| compound | symmetry | system | method | remark | result | lab value |
|---|---|---|---|---|---|---|
| monoclinic Ag$_{3}$CdHg$_{2}$P$_{3}$S$_{12}$ | C2 | - | PET-MAD-S 1.6 (machine-learned potential) | - | volume 25 Å³/atom | - |
| monoclinic ordered W$_{0.5}$Mo$_{0.5}$STe | P2/m | isolated sheet, 1-layer-thick film | SCAN+rVV10 | - | computed band gap 1.4 eV | - |
| CoPt4Ni | P4/mmm | - | GGA-PBEsol | - | lattice constant a 2.709 Å; lattice constant c 11.14 Å; density 18.24 g/cm³; mean distance to the nearest neighbour 2.594 Å; shortest distance between two atoms 2.588 Å | - |
| Ca3IrAl3Si2 | P-62m | (10-10) surface, 11.8 Å film | r²SCAN | - | mean distance to the nearest neighbour 2.725 Å; distance between the film's outermost nuclei 11.14 Å; shortest distance between two atoms 2.621 Å | - |
| tetragonal MgSe$_{4}$SiTl$_{2}$ | I-42m | (100) surface, 11.9 Å thick film | GGA-PBEsol | - | surface energy 0.2 J/m2 | - |
| orthorhombic GaIrSc | Pnma | - | HSE | doubtful: it includes the strain energy of another functional's geometry | formation energy -1.0 eV/atom | - |
| wolframite-type gallium tantalate | - | Br substituting for O (next to 2 Ga and 1 Ta), on 1 of 16 sublattice sites | r²SCAN | - | lattice constant a 4.748 Å; lattice constant b 5.897 Å; lattice constant c 5.049 Å; mean distance from the doped site to its 3 nearest neighbours 2.472 Å; change in volume per atom 10.22 % | - |
| rock-salt lead(II) telluride | - | - | r²SCAN | - | volume 35 Å³/atom | volume = 33.60 Å³/atom (diffraction) |
| tetragonal Pt$_{3}$Ru$_{4}$ | I4/mmm | neutral Pt antisite on the Ru site (site 2 of 2), 35-atom supercell, Ru-rich conditions | r²SCAN | - | formation energy 0.0 eV | - |
| graphite (carbon) | P6$_{3}$/mmc | substitutional Zn impurity (site 1 of 2), on 1 of 48 sublattice sites | r2SCAN+rVV10 | doubtful: the cell's symmetry or starting geometry may have kept it from a lower structure | lattice constant a 2.492 Å; lattice constant c 6.661 Å; mean distance from the doped site to its 3 nearest neighbours 1.736 Å; change in volume per atom 3.469 % | - |
| tetragonal AgTi$_{2}$ | I4/mmm | Ru substituting for Ag, on 1 of 9 sublattice sites | r²SCAN | - | lattice constant a 2.988 Å; lattice constant c 11.32 Å; mean distance from the doped site to its 12 nearest neighbours 2.870 Å; change in volume per atom -1.423 % | - |
| trigonal Ba$_{3}$Fe$_{2}$NbO$_{9}$ | P-3m1 | neutral Fe vacancy, 30 atoms per supercell | HSE | - | net spin moment of the cell 10 μB; largest spin moment on one atom 3.486 μB | - |
| ZrIrSn | P-62c | Pt substituting for Ir (10-fold site), 1 in 12 | vdW-DF-cx | - | density of states within about 0.4 eV of the Fermi level 0.372 states/eV per atom | - |
| trigonal CdPb$_{2}$S$_{3}$ | P-3m1 | Br substituting for S (next to 3 Cd and 3 Pb), on 1 of 27 sublattice sites | MS0 | - | computed widest gap near the Fermi level 0.968 eV; computed gap between filled and empty levels 0.000 eV | - |
| TlCuZrSe3 | Cmcm | neutral Zr-on-Tl antisite, 36-atom cell, from the pure elements | r²SCAN | - | formation energy 0.2 eV | - |
| V2Ni3 | Cmcm | - | MACE-MPA-0 (machine-learned potential) | - | volume 12 Å³/atom | - |